* Pd2ZrGa in Fm-3m: PBE0 average volume per atom 16.4 A^3/atom
* zinc blende CuCl: AM05 a-axis length 5.324 angstrom [measured: a = 5.417 Å (zincblende)]
* tetragonal ADA (NH6AsO4): BEEF-vdW ΔHf -0.81 eV/atom [measured: formation enthalpy -251.47 kcal/mol (298 K)]
* η-Ti4Ni2O: BEEF-vdW second-order elastic constant C33 265 GPa, second-order elastic constant C44 71.0 GPa, second-order elastic constant C66 71.0 GPa
* AlO(OH) in Pmn21: optB88-vdW theoretical band gap 5.91 eV
* chalcopyrite CdSiAs2: hybrid DFT (HSE06) theoretical band gap 1.47 eV [measured: band gap 1.55 eV (chalcopyrite)]
* Sb2O5 in C2/c: B3LYP theoretical band gap 2.37 eV [measured: Sb2O5 (phase not stated): band gap 3.0 eV (anodic passive film on the metal)]
* langasite-type Sr3Ga3TaSi2O14: HSEsol a-axis length 8.241 angstrom, lattice parameter c 5.038 angstrom [measured: a = 8.293, c = 5.077 Å (single crystal, single-crystal X-ray diffraction)]
* Cs2CdGe3S8 in P2_12_12_1: DFT-PBEsol a-axis length 7.410 angstrom, lattice parameter b 12.722 angstrom, lattice parameter c 16.995 angstrom [measured: a = 7.419, b = 12.51, c = 17.084 Å (293 K, diffraction, on the paper's own axes)]
* cubic perovskite KMnF3 in Pm-3m: r²SCAN+D4 theoretical smallest valence-to-conduction band separation at the same k-point 3.44 eV
* PbFeO(BO3) in Pnma: AM05 (remark: in its own antiferromagnetic order) magnetization M 0.00 μ_B/atom
* powellite (CaMoO4): DFT (r2SCAN) second-order elastic constant C66 45.7 GPa [measured: C66 45.1 GPa (single crystal)]